Calculated properties

Within PBEsol, hexagonal ordered KHg0.5Zn0.5As (P-6m2) is found to have a lattice parameter along the a axis of 4.382 Å, a cell length c of 10.06 Å, a calculated density of 4.904 g/cm³ and an average distance from each atom to its closest neighbor of 2.868 Å.

orthorhombic Sc3TaO7 (C222_1) (under biaxial strain of -2% in the (001) plane) was studied in PBE, where its lattice parameter along the a axis equals 7.158 Å, its lattice parameter b equals 9.901 Å, its cell length c equals 7.252 Å, its calculated density equals 5.529 g/cm³, its average distance from each atom to its closest neighbor equals 2.019 Å and its shortest Ta–neighbor distance in the first coordination shell equals 1.898 Å.

Within rev-vdW-DF2, trigonal Cd2In2O5 (P-3m1) (at a pressure of 4 GPa) is found to have a lattice parameter along the a axis of 3.331 Å, a cell length c of 12.10 Å, a calculated density of 7.635 g/cm³, an average distance from each atom to its closest neighbor of 2.232 Å and an average distance from the In site to its 3 nearest neighbors of 2.080 Å.

monoclinic ordered MoSe1.25S0.75 (Cm) was studied in r²SCAN+D3(BJ), where its lattice parameter along the a axis equals 11.26 Å, its lattice parameter b equals 6.505 Å, its cell length c equals 7.452 Å, its calculated density equals 6.194 g/cm³, its average distance from each atom to its closest neighbor equals 2.452 Å and its cell angle beta (conventional cell) equals 120.8 degrees.

Within PBE, orthorhombic indium(III) antimonide (Pmmn) (uniaxial strain ∥ [100]: -2.25%) is found to have a lattice parameter along the a axis of 5.498 Å, a lattice parameter b of 6.142 Å, a cell length c of 3.331 Å, a calculated density of 6.985 g/cm³, an average distance from each atom to its closest neighbor of 3.071 Å and a shortest Sb–neighbor distance in the first coordination shell of 3.071 Å. Experiment gives unstrained InSb (F-43m) a density of 5.78 g/cm³ (300 K).

tetragonal Fe2Co3Ni3 (P-4m2) (under biaxial strain of +2.25% in the (001) plane) was studied in PBEsol, where its lattice parameter along the a axis equals 3.582 Å, its cell length c equals 6.697 Å, its calculated density equals 8.976 g/cm³, its average distance from each atom to its closest neighbor equals 2.444 Å, its shortest Ni–neighbor distance in the first coordination shell equals 2.445 Å and its longest Ni–neighbour distance in the first coordination sphere equals 2.533 Å.

Within PBE, CuAu-ordered Ga0.5Al0.5As (under biaxial strain of -1% in the (001) plane) is found to have a lattice parameter along the a axis of 4.022 Å, a cell length c of 5.783 Å, a calculated density of 4.377 g/cm³, an average distance from each atom to its closest neighbor of 2.474 Å, a shortest Ga–neighbor distance in the first coordination shell of 2.481 Å and a longest Ga–neighbour distance in the first coordination sphere of 2.481 Å.

rhombohedral AgNiAsCl (R3m) (under biaxial strain of +0.75% in the (0001) plane) was studied in PBEsol, where its lattice parameter along the a axis equals 3.288 Å, its cell length c equals 22.43 Å, its calculated density equals 6.571 g/cm³, its average distance from each atom to its closest neighbor equals 2.393 Å, its shortest Ni–neighbor distance in the first coordination shell equals 2.307 Å and its longest Ni–neighbour distance in the first coordination sphere equals 2.502 Å.

trigonal Hf2TaS3Se3 (P3m1) (under biaxial strain of -2.4% in the (0001) plane) was studied in PBE+D3(BJ), where its lattice parameter along the a axis equals 3.485 Å, its cell length c equals 17.92 Å, its calculated density equals 7.676 g/cm³, its average distance from each atom to its closest neighbor equals 2.543 Å, its shortest Se–neighbor distance in the first coordination shell equals 2.612 Å and its longest Se–neighbour distance in the first coordination sphere equals 2.641 Å.

Zr2TiMoN4 (I-4m2) was studied in r2SCAN, where its lattice parameter along the a axis equals 4.461 Å, its cell length c equals 8.817 Å, its calculated density equals 7.237 g/cm³, its average distance from each atom to its closest neighbor equals 2.177 Å, its shortest Mo–neighbor distance in the first coordination shell equals 2.214 Å and its longest Mo–neighbour distance in the first coordination sphere equals 2.232 Å.

Within PBE, defect chalcopyrite mercury indium selenide (under biaxial strain of +1.5% in the (001) plane) is found to have a lattice parameter along the a axis of 6.109 Å, a cell length c of 11.62 Å, a calculated density of 5.715 g/cm³, an average distance from each atom to its closest neighbor of 2.656 Å, a shortest In–neighbor distance in the first coordination shell of 2.644 Å and a longest In–neighbour distance in the first coordination sphere of 2.646 Å. As measured, unstrained HgIn2Se4 (defect chalcopyrite, I-4) has a density of 6.3 g/cm³. As measured, unstrained HgIn2Se4 (I-4) has a = 5.764, c = 11.8 Å.

Within PBE, rhombohedral ordered CdS0.5Se0.5 (R-3m) is found to have a lattice parameter along the a axis of 3.973 Å, a cell length c of 19.51 Å, a calculated density of 6.275 g/cm³ and an average distance from each atom to its closest neighbor of 2.794 Å.